P4S4 (R3m) was studied in r2SCAN+D4, where its cell volume per atom equals 26.6 Å³/atom. In experiments on P4S4 (C2/c), the volume is 23.57 Å³/atom (diffraction).
CaIn2P2 (R-3m, rhombohedral) was studied in GGA-PBE, where its cell volume per atom equals 25.3 Å³/atom. In experiments on CaIn2P2 (P63/mmc), the volume is 24.39 Å³/atom (90 K, diffraction).